1T-HfSe2 (P-3m1); r²SCAN; r2SCAN high-frequency relative permittivity: 9.50 [observed: electronic permittivity = 7.25 (in the basal plane, FTIR micro-reflectance)]